r2SCAN meta-GGA predicts that a (1 0 0) slab of B3 N2 P1 (space group I-4m2) (6.9 Å thick layer) has an ionization potential of 4.6 eV.
r2SCAN meta-GGA predicts that Cl substituting for F in CaNiF6 (space group R-3) (1 in 24) has a substitution energy of 2.0 eV.
B3LYP predicts that S_O in Ca3 O1 Si1 (space group Imma) (8.33% S doping) has a calculated widest gap near the Fermi level of 1.340 eV and a calculated gap between filled and empty levels of 1.340 eV. As measured, undoped Ca3 O1 Si1 (Imma) has a band gap of 0.87 eV (powder, diffuse reflectance).
SevenNet-0 (machine-learned potential) gives Cs_Ba (8-fold site) in Ba3 Sn2 Zn2 (space group C2/m) (1 in every 12 substituted) a substitution energy of 1.3 eV.
PET-MAD-S 1.6 (machine-learned potential) predicts that a (10-10) slab of Pt2 Rh1 Sc4 Zn1 (space group R-3m) (5.3 Å thick layer) has a surface energy of 1.6 J/m².
r²SCAN-L gives Ni_Ga in Heusler Co₂MnGa (25% Ni doping) a density of states within about 0.4 eV of the Fermi level of 0.827 states/eV per atom, a spin polarisation near the Fermi level of 14.80 %, a net spin moment of the cell of 19.21 μB and a largest spin moment on one atom of 2.829 μB.
N12 predicts that Zr substituting for Sc (next to 1 As, 3 P and 2 S) in Sc6As2P3S (space group P-1) (1 in 18) (remark: doubtful: it includes the strain energy of another functional's geometry) has a substitution energy of 0.3 eV.
HSE06 hybrid DFT predicts that Fe substituting for Mg in Ba2MgRuO6 (space group Fm-3m) (1 in 4) (remark: not the ground state; doubtful: the run may have ended in a false, metastable or unconverged electronic or spin state) has a substitution energy of -0.4 eV.